## rhombohedral Sn2Ge4Te7 [R-3m]
r2SCAN+rVV10 results
formation enthalpy: -0.11 eV per atom

## Sr3GdAl8 [R3m]
r2SCAN+rVV10 results
shear modulus of elasticity: 46 GPa
E-modulus: 110 GPa

## Hg4CdS5 [P3m1]
HSE06 results
calculated smallest valence-to-conduction band separation at the same k-point: 0.66 eV

## orthorhombic ZnGeAsP [I2_12_12_1]
r2SCAN+rVV10 results
formation enthalpy: -0.24 eV per atom

## monoclinic SbO(PO4) [C2/c], (1 1 0) facet
r²SCAN results
IP: 9.34 eV

## rhombohedral Fe5Ge2 [R-3m]
r²SCAN results
mean atomic volume: 12.3 A^3/atom

## orthorhombic Sc3CuO [Cmcm], (1 3 1) facet
r²SCAN results
surface energy σ: 1.43 J/m2

## Th3P4-type La3Te4
r²SCAN results
B0: 54 GPa
experiment: bulk modulus = 50 GPa (experimental value quoted in Table 1)

## orthorhombic Ho3Ru2Ge3 [Cmcm]
r²SCAN results
mean atomic volume: 19.7 A^3/atom

## tetragonal Bi15NiV16O64 [I-4m2]
r²SCAN results
mean atomic volume: 14.1 A^3/atom

## CuCdAlS3 [C2221]
r2SCAN, without spin-orbit coupling, at 300 K results
electron density-of-states effective mass: 0.22 m₀
valence-band DOS effective mass: 5.57 m₀

## trigonal Bi2Mg2Te5 [P-3m1]
r2SCAN, over all directions results
average electron effective mass: 0.25 m₀